[MACE-MPA-0 (machine-learned potential)] Ta6W5Ru intermetallic in Immm: bulk modulus B = 309 GPa
[PBEsol] Sr2Ir3AgGa4 intermetallic in C222, Si_{Ga} (site 3 of 3), 1/12 substitution: substitutional energy = -0.6 eV
[r²SCAN] Mg3Au2Zn4 in C2/m: DOS within ~0.4 eV of E_F = 0.297 states/eV per atom
[TASK] FeSeS in P213, (001) surface plane, film 5.5 angstroms in thickness: ionization potential (IP) = 4.8 eV
[HSE06] wolframite nickel(II) tungstate (remark: not the ground state): computed largest energy gap near the Fermi level = 3.475 eV, computed electronic gap between occupied and empty levels = 3.475 eV, largest on-site spin moment = 1.731 μB; vs experiment: band gap 2.97 eV (wolframite), ordered moment 2.25 μB (single crystal, for Ni, single-crystal neutron diffraction)
[r2SCAN+rVV10] Zr2TaGe6 (zirconium tantalum germanide) in C222, (001) surface plane, film 20.8 angstroms in thickness: work function = 3.7 eV
[r2SCAN+D3(BJ)] TaSn2S4Se2 in P1: DOS within ~0.4 eV of E_F = 0.217 states/eV per atom
[r²SCAN] ScPt7 intermetallic in Fm-3m: lattice parameter a = 7.923 Å
[EV93] IrSF in P3m1 (remark: doubtful): electron effective mass = 1.40 m0
[HSE06] YScGa intermetallic in Pnma, (001) surface plane, film 8.2 angstroms in thickness (remark: doubtful: it includes the strain energy of another functional's geometry): surface energy γ = 1.2 J/m2
[OFR2] Zr3Al2O (zirconium aluminum oxide) in P4132: DOS within ~0.4 eV of E_F = 0.500 states/eV per atom
[r²SCAN] CaIrGaAl intermetallic in R3m: lattice parameter a = 4.282 Å, c lattice constant = 15.77 Å
[r²SCAN] WSi2C3 in I-4m2, (100) surface plane, film 4.7 angstroms in thickness: surface energy γ = 1.9 J/m2
[r²SCAN] ZrTaSi (zirconium tantalum silicide) in P4/nmm, (100) surface plane, film 3.8 angstroms in thickness: work function = 3.7 eV
[PET-OMat-S (machine-learned potential)] cobalt phosphosulfide in Pmn21: lowest Γ-point phonon frequency excluding acoustic modes (imaginary reported as negative) = 189.9 cm-1
[PBEsol] ordered Cd0.875Zn0.125S0.625Se0.375 in P3m1, I_{Se} (site 1 of 3), 1/9 substitution: substitutional energy = 1.0 eV
[PBEsol] CuAg3Hg2Si2Se4Te4 in C2: heat of formation = -0.1 eV per atom
[r2SCAN+D3(BJ)-ATM] Cu2ZnSnS4 in I-42m, Ti substituting for Cu, 1 in 8 (remark: doubtful: the moment doesn't fit the electron count, so bands are partly filled on this k-mesh): net magnetic moment of the simulation cell (spin only) = 1.638 μB, largest on-site spin moment = 1.239 μB
[PBEsol] La4Ag3Cu intermetallic in P4/mmm, (110) surface plane, film 13.1 angstroms in thickness: work function = 2.9 eV
[r²SCAN] CuMnFe4O8 in F-43m, neutral Li interstitial, 28-atom cell, from the pure elements: defect formation energy = -1.5 eV
[PBEsol] Nb2V3Rh in P63/mmc: DOS within ~0.4 eV of E_F = 1.052 states/eV per atom, G_VRH = 82.32 GPa, VRH Young's modulus = 219.5 GPa, elastic stiffness constant C11 = 321.8 GPa, elastic stiffness constant C12 = 152.1 GPa, elastic stiffness constant C13 = 169.5 GPa
[PBEsol] NiMoF6 (nickel molybdenum fluoride) in R-3: largest on-site spin moment = 1.514 μB
[optB88-vdW] Hf3NbCN2 in Imm2, (100) surface plane, film 11.1 angstroms in thickness (remark: doubtful: it includes the strain energy of another functional's geometry): surface energy γ = 1.9 J/m2
[r2SCAN+D4] Cu2In intermetallic in Cmcm, (001) surface plane, film 6.4 angstroms in thickness (remark: doubtful): DOS within ~0.2 eV of E_F = 0.465 states/eV per atom
[HSE06] KZnP (potassium zinc phosphide) in P-6m2, (11-20) surface plane, film 6.0 angstroms in thickness: conduction band minimum below the vacuum level = 2.4 eV
[PBEsol] PtNi3Al4 in I4/mmm, neutral Al-on-Pt antisite, 32-atom cell, from the pure elements: defect formation energy = 2.4 eV
[LDA] BaIrSnGe (barium iridium tin germanide) in P4/nmm, (100) surface plane, film 10.5 angstroms in thickness: work function = 3.1 eV
[HSE06] MnFe4PtNi2 in Cm, (010) surface, 6.8 Å film: DOS within ~0.2 eV of E_F = 0.211 states/eV per atom, DOS spin polarization near E_F = -1.16 %, largest on-site spin moment = 4.329 μB
[WC] TaCoCuAl in F-43m, (110) surface, 8.4 Å film: work function = 4.5 eV
[HISS] V5Cu in Cmmm, (010) surface, 12.0 Å film: computed bandgap = 0.0 eV
[vdW-DF2] ordered In0.25Al0.75P0.5Sb0.5 in R3m: computed smallest direct gap = 0.423 eV
[rev-vdW-DF2] ordered TiMoS0.5Se3.5 in P3m1, Vac_{Ti}× (site 1 of 2), 36 atoms per supercell (remark: doubtful: the cells may differ in a second way, such as a distortion that only some of them made, so their differences needn't come from the stated change): DOS within ~0.4 eV of E_F = 0.348 states/eV per atom